Computed values

NaTlSb₂Se₄ [C2/m] by DFT-PBEsol → lattice parameter a 14.48 angstrom, unit cell dimension b 4.128 angstrom, unit-cell parameter c 7.209 angstrom, calculated density 6.154 g/cm3, mean NN distance 2.863 angstrom, β (conventional cell) 99.88 degrees
orthorhombic CsPbBr3 [Pnma], +2.4% biaxial strain in the (001) plane by DFT-PBEsol → lattice parameter a 9.910 angstrom, unit cell dimension b 4.651 angstrom, unit-cell parameter c 16.32 angstrom, calculated density 5.120 g/cm3, mean NN distance 3.100 angstrom, distance from bromine to the closest atom in its first coordination shell 2.854 angstrom [lab value: CsPbBr3 (perovskite, Pnma): a = 5.874 Å (on the paper's own axes); unstrained CsPbBr3 (orthorhombic, Pnma): density = 4.86 g/cm³]
CdGeS₂ [I4/mcm] by PBE+D3(BJ) → lattice parameter a 8.287 angstrom, unit-cell parameter c 5.835 angstrom, calculated density 4.130 g/cm3, mean NN distance 2.441 angstrom, distance from cadmium to the closest atom in its first coordination shell 2.917 angstrom, first-shell Cd bond distance (max.) 2.917 angstrom
NbWO4 [Cmmm], -1.6% uniaxial strain along [100] by DFT-PBE → lattice parameter a 6.925 angstrom, unit cell dimension b 7.093 angstrom, unit-cell parameter c 2.819 angstrom, calculated density 8.171 g/cm3, mean NN distance 2.000 angstrom, distance from niobium to the closest atom in its first coordination shell 2.048 angstrom
CdSn5Se6 [Cmm2], +0.5% uniaxial strain along [010] by rVV10 → lattice parameter a 7.586 angstrom, unit cell dimension b 22.41 angstrom, unit-cell parameter c 4.085 angstrom, calculated density 5.642 g/cm3, mean NN distance 2.898 angstrom, distance from cadmium to the closest atom in its first coordination shell 2.734 angstrom
MnP-type iridium monosilicide by DFT-r2SCAN → lattice parameter a 5.551 angstrom, unit cell dimension b 3.252 angstrom, unit-cell parameter c 6.282 angstrom, calculated density 12.90 g/cm3, mean NN distance 2.409 angstrom, distance from silicon to the closest atom in its first coordination shell 2.409 angstrom [lab value: a = 5.558, b = 3.211, c = 6.273 Å (diffraction, on the paper's own axes), density = 13.067 g/cm³ (MnP type, X-ray density)]
tetrataenite (NiFe), P = 1.5 GPa by DFT-PBEsol → lattice parameter a 2.459 angstrom, unit-cell parameter c 3.528 angstrom, calculated density 8.913 g/cm3, mean NN distance 2.459 angstrom, distance from nickel to the closest atom in its first coordination shell 2.459 angstrom, first-shell Ni bond distance (max.) 2.477 angstrom [lab value: NiFe (tetrataenite, P4/mmm) at ambient pressure: a = 2.533, c = 3.582 Å (X-ray diffraction), density = 8.28 g/cm³]
Pb₃Si₅ [Pmm2], -0.5% [100] uniaxial strain by DFT-r2SCAN → lattice parameter a 4.038 angstrom, unit cell dimension b 4.244 angstrom, unit-cell parameter c 12.51 angstrom, calculated density 5.900 g/cm3, mean NN distance 2.500 angstrom, distance from silicon to the closest atom in its first coordination shell 2.391 angstrom
RuW2NbO8 [Cmmm] by DFT-PBEsol → lattice parameter a 6.860 angstrom, unit cell dimension b 6.908 angstrom, unit-cell parameter c 5.581 angstrom, calculated density 8.661 g/cm3, mean NN distance 1.974 angstrom, distance from oxygen to the closest atom in its first coordination shell 1.944 angstrom
cubic cesium calcium bromide, P = 1.5 GPa by DFT-r2SCAN → lattice parameter a 5.603 angstrom, calculated density 3.896 g/cm3, mean NN distance 3.034 angstrom, distance from bromine to the closest atom in its first coordination shell 2.802 angstrom, first-shell Br bond distance (max.) 2.802 angstrom, ΔV/V0 -5.635 % [lab value: CsCaBr3 (Pm-3m): density = 3.72 g/cm³ (Eu2+-doped); CsCaBr3 (Pm-3m) at ambient pressure: a = 5.69 Å]
Pr₇Co₂Ga₃ [Cm] by DFT-PBE → lattice parameter a 16.51 angstrom, unit cell dimension b 9.698 angstrom, unit-cell parameter c 9.533 angstrom, β (conventional cell) 125.0 degrees
TiSn2S6 [P-3m1], -2.4% biaxial strain in the (0001) plane by PBE+D3(BJ) → lattice parameter a 3.492 angstrom, unit-cell parameter c 17.43 angstrom, calculated density 4.307 g/cm3, mean NN distance 2.504 angstrom, distance from titanium to the closest atom in its first coordination shell 2.440 angstrom, first-shell Ti bond distance (max.) 2.440 angstrom
PbVO₃ [P4mm], NSP calculation by PBE+D3(BJ) → lattice parameter a 3.868 angstrom, unit-cell parameter c 3.879 angstrom, calculated density 8.760 g/cm3, mean NN distance 2.094 angstrom [lab value: PbVO3 (P4mm): a = 3.8, c = 4.67 Å (293 K, diffraction)]
ordered Hf₀.₂₅Ti₀.₇₅O₂ [Cmmm], biaxially strained by -1% in the (001) plane by DFT-PBEsol → lattice parameter a 6.485 angstrom, unit cell dimension b 6.526 angstrom, unit-cell parameter c 6.067 angstrom, calculated density 5.822 g/cm3, mean NN distance 1.957 angstrom, distance from titanium to the closest atom in its first coordination shell 1.937 angstrom
RuCuAl₄ [P4/mmm], biaxially strained by +1.5% in the (110) plane by DFT-PBEsol → lattice parameter a 4.272 angstrom, unit-cell parameter c 5.472 angstrom, calculated density 4.534 g/cm3, mean NN distance 2.527 angstrom, distance from ruthenium to the closest atom in its first coordination shell 2.523 angstrom, first-shell Ru bond distance (max.) 2.736 angstrom
Sn₃GeSi₂N₈ [Pm], biaxially strained by -1% in the (100) plane by DFT-PBE → lattice parameter a 8.340 angstrom, unit cell dimension b 3.172 angstrom, unit-cell parameter c 8.265 angstrom, calculated density 5.188 g/cm3, mean NN distance 1.851 angstrom, distance from nitrogen to the closest atom in its first coordination shell 1.728 angstrom